Computed values

NaY(PO4)F (C2/m); r²SCAN; net spin moment 0.00 Bohr magnetons per atom
LiYS2 (Cm); r²SCAN; density 3.19 g/cm³; E_hull (compound itself excluded from the hull) 34 meV/atom; E_coh 4.99 eV atom⁻¹
fergusonite-type europium orthoniobate; r²SCAN; theoretical VBM–CBM gap 0.58 eV [experimental value: optical gap = 4.73 eV (from a fit that allows for excitons, at an unstated temperature, by diffuse reflectance, on a powder)]
SrIn4 (I4/mmm); r²SCAN; density 6.22 g/cm³; E_hull (compound itself excluded from the hull) -12 meV/atom; E_coh 2.69 eV atom⁻¹; DOS at the Fermi level 0.18 per eV per atom
NaLi2B2O4F (C2/c); r²SCAN; cell volume per atom 9.6 Å^3/atom
MgBe2P2 (P-3m1); r²SCAN; theoretical VBM–CBM gap 1.07 eV
LuMn2B2 (I4/mmm); PBE; largest atomic magnetic moment 1.50 Bohr magnetons; saturation magnetic polarisation J_s 0.00 T; magnitude of the spin polarization at the Fermi level 0.0 %; E(lowest non-FM order) − E(FM) -35 meV per magnetic atom
TlNbSe3 (P6_3mc); r²SCAN+rVV10; net spin moment 0.00 Bohr magnetons per atom
RbNiBr3 (P63/mmc); PBE; net spin moment 0.00 Bohr magnetons per atom
CsMn2P2 (I4/mmm); r²SCAN+rVV10; formation enthalpy -0.68 eV atom⁻¹
BaMgAsF (P4/nmm); r²SCAN; formation enthalpy -2.32 eV atom⁻¹
Pd2F5 (C222_1); r²SCAN; maximum altermagnetic splitting ΔE_max 0.21 eV; average altermagnetic spin splitting 0.044 eV; stabilization energy of the best altermagnetic state over the best non-altermagnetic state 3.1 meV per magnetic atom